Simulation summary

Compound & Symmetry & Functional & Result & experimental value \\
\hline
Sb3Sc10Si3 & P-62m & r2SCAN meta-GGA & interband ε_2 at 0.5 eV 44; interband ε_2 at 0.75 eV 27; interband ε_2 at 1 eV 18; interband ε_2 at 1.25 eV 16; interband ε_2 at 1.5 eV 19; interband ε_2 at 2 eV 17 & - \\
violet tungsten oxide & P2/m & r2SCAN+U & cell volume per atom 13.2 Å^3/atom & volume = 13.13 Å³/atom (diffraction) \\
O3RbRuSr & C2/m & r2SCAN meta-GGA & distance to the convex hull 11 meV atom⁻¹; crystal binding energy relative to isolated atoms 4.78 eV/atom; density 5.19 g/cm3 & - \\
Ga4Sc4Y5 & I4/m & r2SCAN meta-GGA & formation energy -0.48 eV/atom & - \\
CaPd5 & P6/mmm & r2SCAN meta-GGA & distance between nearest palladium atoms 2.65 Å; d_NN(Ca–Pd) 3.06 Å & - \\
Zn11Zr3 & Immm & r2SCAN meta-GGA & avg. Bader charge (Zr) 1.49 e; avg. Bader charge (Zn) -0.41 e & - \\
Ge2SnY4 & I-42d & r2SCAN meta-GGA & color coordinate L* 73; CIELAB a* -1; CIE 1976 b* coordinate 8; chroma C* 8 & - \\
C16H18Cs2N4O12V2 & P-1 & r2SCAN+rVV10 & C11 50.9 GPa; C12 17.5 GPa; C13 15.8 GPa; C22 23.0 GPa; C23 12.9 GPa; C33 32.7 GPa & - \\